Calculations on an ordered monolayer of the thiol C10H5F17S (R-SH → RS* + ½ H2, R = 1H,1H,2H,2H-perfluorodecyl) on bare W(110) surface (grafting density 3.54 molecules/nm², 1 per simulation cell) with BEEF-vdW on rev-vdW-DF2 geometries (remark: this kind of calculation missed its lab check; such changes were mostly too negative) yield a ΔWF upon coating of 0.05 eV.
With rev-vdW-DF2, we obtain for CHNH* → CH* + NH* on the Si-terminated (10-11) surface of hexagonal MoSi₂ (remark: this method missed its lab check; the barrier may be too low, as DFT didn't follow the whole path) an intrinsic activation energy of the surface step, from the adsorbed reactant of 1.14 eV.
With r2SCAN + dilute-defect thermodynamics with r2SCAN vibrations, we obtain for a Pt vacancy (VPt) in PtAl₂ (platinum dialuminide) (space group Fm-3m, No. 225) (remark: this method missed its lab check on diffusion in compounds) a log₁₀ of the thermal-equilibrium defect concentration per lattice site at 400 °C at exact stoichiometry of -13.6, a log₁₀ of the thermal-equilibrium defect concentration per lattice site at 400 °C for an 0.2 at.% Al excess of -9.3 and a log₁₀ of the thermal-equilibrium defect concentration per lattice site at 400 °C for an 0.2 at.% Pt excess of -15.8.
Calculations on an O atom (bonded to 3 In and 1 Ga; 3.56 Å from the defect) at an O vacancy (charge +2; the missing O was bonded to 4 In; nearest metals In at 2.1 Å, In at 2.3 Å, In at 2.7 Å, In at 2.9 Å and In at 3.2 Å) in a-In–Ga–Zn–O with cation ratio In:Ga:Zn = 10:1:1 with LAK on r2SCAN geometries (remark: such values missed their lab check; a learned potential made the glass) yield a C_Q(¹⁷O) of 1.59 MHz.
Calculations on the etch step SF6(g) → 3 F (each on 1 Pt) + SF3 (near the surface, with no covalent bond to it), where the SF3 is held as a cation (SF6 breaking its S-F bond) on clean Pt(111) surface (cell area 1.07 nm²) with r2SCAN+rVV10 (remark: a structure isn't fully relaxed) yield a Bader charge of the reacting S atom at the transition state of 3.05 e and a Bader charge of the reacting F atom at the transition state of -0.56 e.
With r²SCAN, we obtain for diffusion of interstitial Mo in TaC (tantalum monocarbide) (space group Fm-3m, No. 225) a Bader charge of Mo in the lowest-energy configuration of 0.64 e, a Mo magnetic moment in the lowest-energy configuration of 0.0 μB, a ΔV_rel (ground state) of 26.6 Å3, a nearest molybdenum-carbon separation in the lowest-energy state of 1.99 angstrom and a nearest molybdenum-tantalum separation in the lowest-energy state of 2.23 angstrom.
With RPBE//rev-vdW-DF2, we obtain for the surface reaction CH₂CHC(O)CHCHCCH(ads) + O(ads) → CHCHC(O)CHCHCCH(ads) + OH(ads) on Mo(110) an E_a relative to separately adsorbed reactants of 1.51 eV.
Calculations on one added water molecule (whole or as two hydroxyls) in amorphous InGaZnO4 (at a site beside a void where it rests at charge 0 as two hydroxyls, with O bonded to Zn at 1.92 Å, In at 2.11 Å, Zn at 2.24 Å, and O bonded to Ga at 1.96 Å, Zn at 2.17 Å, Ga at 2.20 Å) with r²SCAN (remark: a learned potential made the glass; not checked against measurements, and a related check on crystals missed; one site in one model) yield an E(2 OH) − E(intact molecule) of -0.39 eV.
With ωB97M-V/C-PCM//B3LYP-D4, we obtain for the oxidative attack of H₂O₂ together with HCl on the Si–Si bond of the silicon model cluster Si(OH)₃-SiH₃ in water (+3 explicit H2O, [preassociated etchant] = 1 M, stepwise oxidation) (remark: this method missed its lab check) a G_rel of the product complex (25 °C, reference: infinitely separated reactants) of -544.7 kJ/mol.
Calculations on O on N's site next to a vacancy of N in rock-salt TiN (space group Fm-3m) (in the lowest form on its migration path) with GGA-PBEsol (remark: a rival form or path lies close; not checked against measurements) yield a relaxation volume ΔV_rel of 0.3 Å3.
With ωB97M-V//PBE0-D3(BJ), we obtain for the gas-phase reaction Rh(C5Me5)(cod) → Rh(C5Me5) + cod (cod: 1,5-cyclooctadiene) (remark: not checked against measurements) an enthalpy of bond dissociation at 298 K of 356.6 kJ/mol, a Gibbs energy change on reaction at 298 K and 1 bar of 292 kJ/mol, a Gibbs energy change on reaction at 500 K and 1 bar of 246 kJ/mol and a Gibbs energy change on reaction at 700 K and 1 bar of 202 kJ/mol.
Calculations on the reaction Ge-H* + MoO2Cl2 → Ge-MoO2Cl* + HCl (ligand exchange on a hydrogen-ended surface) on H-terminated Ge(111) with one H per top-layer Ge atom (surface supercell of 1.25 nm²) with HSE06-D3(BJ)//r2SCAN+rVV10 with a ωB97M-V cluster correction (remark: not checked against measurements) yield an activation energy from the adsorbed state of 1.33 eV, a ΔE_TS with reactants at infinite separation as reference of 0.87 eV, a reverse barrier from the adsorbed products of 0.74 eV and an overall activation energy, largest rise from any state to a later one, with desorption included of 1.33 eV.
With GGA-PBEsol, we obtain for the band of the bend of OH bonded to two Hf (mixed with the Hf-O stretch of OH bonded to two Hf; the 5th highest in wavenumber of 5 such; one mode per cell) at the reacting site after the step (O)2HfCl2* + H2O → (O)2HfCl(OH)* + HCl (earlier: HfCl4 binds at O-H and loses Cl as HCl, then the grafted group loses Cl as HCl to another O-H) on hydroxylated monoclinic HfO2(-111), with 2.3 terminal OH and 2.3 bridging OH per nm² (1.3 nm² cell) (remark: not checked against measurements; the product may have lower forms; rough, from few k-points) a sum of the two in-plane components of the infrared intensity per cell of 130 km/mol.
With DLPNO-CCSD(T)/CBS//B3LYP-D4 plus ωB97M-V/SMD solvation, we obtain for the formation of H₂O and GeH(OH)(SiH₃)(OSiH₃) from H₂O₂ and GeH(OH)(SiH₃)₂ in aqueous solution (1 M undissociated species in pure water, implicit solvent only) (remark: checked against only a few measurements) a G(products) − G(reactants) at 25 °C of -454.3 kJ/mol.
With r2SCAN+rVV10, we obtain for tetragonal P42/nmc ZrO₂ with Ga substituting 6.25% of the cation sites and charge-compensating vacancies on 1.56% of the O sites (-3% biaxial strain relative to the polar phase's (001) plane, lowest-energy orientation for this phase, one Zr₃₀Ga₂O₆₃ SQS cell) a ρ of 6.151 g/cm^3 and an effective polar phonon frequency of 246 cm^-1.
Calculations on Cu_i in amorphous AlN (Fermi level in the centre of the gap) with r2SCAN+rVV10 on r2SCAN geometries (remark: not checked against measurements; a learned potential made the glass) yield an equilibrium charge state of 1 e.
With r²SCAN, we obtain for Ru on Al's site in wurtzite AlN (space group P63mc) (in its lowest form at each charge) (remark: the spin is unsure; not checked against measurements) a V_rel (q = -1, E_F = VBM) of 6.5 Å3, a relaxation volume of the defect with charge -1, electron chemical potential at the CBM of -0.2 Å3, a sensitivity of the defect formation energy to biaxial tensile strain in the (001) plane, charge state -1, electron chemical potential at the VBM of -348 meV/% and a dE^f/dε under [100] uniaxial tension, charge state -1, E_F = E_V of -124 meV/%.
Calculations on the reaction RhCl(CO)2(g) + Al(CH3)3(g) → Rh(s) + Al(CH3)2Cl(g) + 2 CO(g) + CH3(g) with CCSD(T) with measured sublimation enthalpies yield a ΔH_298K for the reaction of 0.03 eV.
Experimentally, SrGe2 (P-3m1) has a = 4.104, c = 5.165 Å (diffraction). With GGA-PBEsol, we obtain for SrGe2 (space group P-3m1) a cell parameter a of 4.111 angstrom and a unit-cell parameter c of 5.059 angstrom.
Calculations on the aqueous reaction HF + H16Si10 (SMILES [SiH2]1[SiH]2[SiH2][SiH]3[SiH2][SiH]1[SiH2][SiH]([SiH2]2)[SiH2]3) → H17FSi10 (SMILES F[SiH2][SiH]1[SiH2][SiH]2[SiH2][SiH2][SiH2][SiH]([SiH2]1)[SiH2]2) (undissociated molecules at 1 mol/L in pure water, no explicit solvent) with ωB97M-V/C-PCM//B3LYP-D4 (remark: checked against only a few measurements) yield a G(products) − G(reactants) at 25 °C of -62.8 kJ/mol.
Calculations on the gas-phase reaction ZrCp(NMe2)3 + HF → ZrCpF(NMe2)2 + HNMe2 with transition-state theory on PBE0-D3(BJ) (remark: not checked against measurements; the reactants first form a complex; the barrier from the reactants' complex may be much higher) yield a log10 k_eff (s⁻¹) per molecule at 100 Pa co-reactant pressure and 300 °C of 6.7 and a log10 k_eff (s⁻¹) per molecule at 100 Pa co-reactant pressure and 400 °C of 6.0.
With HSE06-D3(BJ)//r2SCAN+rVV10, we obtain for the etch step (*Si)3Si(CH3) + HCl(g) → (*Si)2SiCl(CH3) + *SiH (HCl breaking the Si-Si back bond) on fully CH₃-capped Si(111) (1:1 ratio of CH₃ to top-layer Si) (in-plane cell area of 1.15 nm²) (remark: not checked against measurements) an energy of adsorption before reaction (negative = favourable) of -0.15 eV and a product energy relative to the separated reactants of 0.99 eV.
With PBE0-D3(BJ)//ωB97X-D3(BJ), we obtain for the splitting of a free WHCl molecule into neutral WCl and H fragments (remark: not checked against measurements) a bond dissociation energy (BDE) at 0 K of 2.89 eV.
Calculations on Al-doped monoclinic HfO₂ (P21/c) with 6.25% of cation sites doped, charge-compensating O vacancies on 1.56% of O sites and uncompensated O vacancies on a further 3.12% (zero external stress, random alloy modelled by one Hf₃₀Al₂O₆₁ SQS) with r2SCAN+rVV10 (remark: not checked against measurements) yield a Hill average of the bulk modulus, K_H of 190 GPa and an arithmetic mean of the Voigt and Reuss shear moduli of 94 GPa.